First-principles data

Within MACE-MPA-0 (machine-learned potential), Sc2AlGaO6 in R3 is found to have a lowest zone-center optical phonon frequency (negative if imaginary) of 166.4 cm-1. Within HSE06, AlIn2Ga3As6 in P31m (+3% shear strain between [11-20] and [0001]) (remark: doubtful: the step to a band edge, which was taken from another method's bands, may not hold here) is found to have a computed direct gap E_g,dir of 0.875 eV. Within r²SCAN, trigonal GeTiO4 in P312 (under biaxial strain of +0.5% in the (0001) plane) (remark: doubtful) is found to have a harmonic mean of the directional hole effective masses of 2.526 m0. β-Ti was studied in r²SCAN, where its cell volume per atom equals 17.2 Å3/atom. When it is measured, the volume is 17.68 Å³/atom (298 K, diffraction).